DFT results

According to rigid-ion Morse (force field), cubic cuprous oxide (Cu2O) (Pn-3m) (applied [001]–[110] shear of +6.75%) has an E_strain of 3.769 meV per atom and a shear stress σs of 1.433 GPa.
At the DFT (PBEsol) level, trigonal In2Ga3AlAs6 (P3m1) (remark: doubtful) shows a c44 of 30.36 GPa, a VRH Poisson's ratio of 0.304, a Vickers hardness (empirical model) of 4.331 GPa, a vL (polycrystal) of 4.441 km/s, a shear sound speed (polycrystalline) of 2.357 km/s and a ΘD (elastic) of 269.9 K.
According to SevenNet-l3i5 (machine-learned potential), NbZr3O8 (Pmm2) has an E_f of -3.03 eV per atom.
At the PBE+D3(BJ) level, Bi2TeSe (P3m1) (-4.5% uniaxial strain along [1-100]) shows an a-axis lattice constant of 4.196 Å, a lattice parameter c of 23.59 Å, a mass per unit volume of 8.412 g/cm³, a mean nearest-neighbour distance of 2.993 Å, a d_min(Bi–first shell) of 2.861 Å and a distance from bismuth to the furthest atom in its first coordination sphere of 3.375 Å.
According to DFT (r2SCAN), tetragonal ordered Hf0.5Ti0.5N (P4/mmm) has a density of states N(E) averaged over approximately EF ± 0.2 eV of 0.408 states/eV per atom and an average electron speed at the Fermi level of 7.378 10⁵ m/s.
At the DFT (PBE) level, orthorhombic barium titanate (BaTiO3) (Amm2) (-1% equibiaxial strain in (001)) shows an E_strain of 2.597 meV per atom and an average of the two in-plane principal stresses (tension taken as positive) of -3.216 GPa.
At the DFT (PBEsol) level, rhombohedral Li2AuZnCd4 (R3m) shows a volume per atom of 17.2 Å3/atom.
At the MACE-MPA-0 (machine-learned potential) level, tetragonal BaCrSb2 (I4/mmm) (uniaxially strained by +2.4% along [100]) shows a volume per atom of 31.4 Å3/atom.
At the vdW-DF2 level, orthorhombic zinc metasilicate (ZnSiO3) (Imm2) (input geometry with Cm symmetry) (remark: doubtful: it includes the strain energy of another functional's geometry) shows a relative total energy (Imm2 phase taken as zero) of -0.040 meV per atom.
According to r²SCAN+D4, orthorhombic BaBiO2Cl (Cmcm) (remark: without LO-TO splitting) has a highest Γ-point phonon frequency of 566 cm^-1.
At the DFT (PBEsol) level, cubic strontium titanate (uniaxially strained by -1% along [110]) shows a mass per unit volume of 5.179 g/cm³, a mean nearest-neighbour distance of 2.100 Å, a d_min(Ti–first shell) of 1.941 Å, a distance from titanium to the furthest atom in its first coordination sphere of 1.952 Å and an average Poisson strain of 0.247 %. Experiment gives unstrained SrTiO3 (cubic, Pm-3m) a density of 5.1 g/cm³ (298 K).
At the PBE0@PBE level, trigonal ordered W0.5Mo0.5SSe (P3m1) (under 1.5 GPa) shows a calculated bandgap of 1.72 eV. In experiments on W0.5Mo0.5SSe (alloy, P63/mmc), the optical gap is 1.74 eV (nanostructure, UV-Vis absorbance).
At the DFT (PBE) level, rhombohedral Na3H6VO7 (R3) shows an E_f of -1.58 eV per atom.
According to DFT (PBEsol), tetragonal ordered Ga0.5Al0.5N (P-4m2) has a static εr of 9.4.
According to DFT (r2SCAN), tetragonal Ni2AlFe (P4/mmm) has a density of states N(E) averaged over approximately EF ± 0.2 eV of 0.630 states/eV per atom, an average electron speed at the Fermi level of 3.648 10⁵ m/s, a spin polarization P close to the Fermi level of -49.33 % and a largest local spin magnetic moment μ_spin of 3.101 μ_B.
At the PBE+U level, Eu2Sc2O5 (Ima2) shows an a-axis lattice constant of 15.72 Å, a lattice parameter b of 6.001 Å and a lattice parameter c of 5.800 Å.
At the DFT (r2SCAN) level, hexagonal ordered MnSb0.5As0.5 (P-6m2) shows a density of states N(E) averaged over approximately EF ± 0.2 eV of 0.491 states/eV per atom, an average electron speed at the Fermi level of 4.838 10⁵ m/s, a spin polarization P close to the Fermi level of 10.13 % and a largest local spin magnetic moment μ_spin of 3.361 μ_B.
According to DFT (PBE), rhombohedral ScIn2GaO6 (R3) (+1.2% equibiaxial strain in (0001)) has an E_strain of 3.183 meV per atom and an average of the two in-plane principal stresses (tension taken as positive) of 3.827 GPa.
According to DFT (LDA), hexagonal iron monosilicide (FeSi) (P6_3/mmc) (wurtzite-type initial configuration) (remark: doubtful) has a volume per atom of 14.1 Å3/atom.
According to MACE-MPA-0 (machine-learned potential), tetragonal Pb2SnTiO6 (P4mm) has an E_f of -1.99 eV per atom.
According to PET-OMat-S (machine-learned potential), orthorhombic ordered TaSi0.75Ge0.25 (Pmmm) has a volume per atom of 16.2 Å3/atom.
According to DFT (PBEsol), orthorhombic Ba2CuCrF8 (Fmmm) has a largest local spin magnetic moment μ_spin of 3.463 μ_B.
At the DFT (PBE) level, tetragonal TiNb3Ir8 (P-4m2) shows a density of states N(E) averaged over approximately EF ± 0.4 eV of 1.241 states/eV per atom.
At the rev-vdW-DF2 level, monoclinic HfPtTe4 (P2/m) shows an E_f of -0.48 eV per atom.
At the PBE+rVV10L level, LiLa2RuO6 (P21/c) (-2.25% biaxial strain in the (010) plane, other dimensions held) shows a largest local spin magnetic moment μ_spin of 1.887 μ_B. When unstrained LiLa2RuO6 (P21/c) is measured, the ordered moment is 2.2 μB (powder, for Ru, neutron diffraction).
At the DFT (PBE) level, alpha-germanium nitride (+4.5% (0001) biaxial strain, out-of-plane dimension fixed) (remark: doubtful) shows a direction-averaged hole mass mh (harmonic mean) of 1.354 m_e.
According to DFT (PBEsol), NaInI2O6 (Pc) (-1.5% biaxial strain in the (001) plane) has a volume per atom of 21.1 Å3/atom.
At the PBEsol+D3 level, orthorhombic ordered Sn0.25Ge0.25Si0.5O2 (Cmm2) (+1.6% (100) biaxial strain, out-of-plane dimension fixed) shows a calculated smallest direct gap of 1.790 eV.
According to EAM (force field), PdTi austenite has a Hill-averaged shear modulus GH of 29.67 GPa, a Young's modulus (Voigt–Reuss–Hill average) of 83.52 GPa, a c11 of 155.3 GPa, a c12 of 147.9 GPa, a c44 of 81.90 GPa and a VRH Poisson's ratio of 0.407.
At the DFT (r2SCAN) level, WC-type molybdenum mononitride (P-6m2) shows a B0 of 370 GPa. Experiment gives MoN (P63mc) a bulk modulus of 360 GPa (polycrystal, ultrasonic velocities).
According to MACE-MPA-0 (machine-learned potential), cubic MnNi3 (Pm-3m) (+1.6% equibiaxial strain in (110)) has a volume per atom of 11.7 Å3/atom. Measurements on unstrained MnNi3 (Pm-3m) find a volume of 11.60 Å³/atom (diffraction).
According to DFT (PBE), Ga5AlN6 (P31m) (-1% uniaxial strain along [11-20]) has a volume per atom of 11.5 Å3/atom.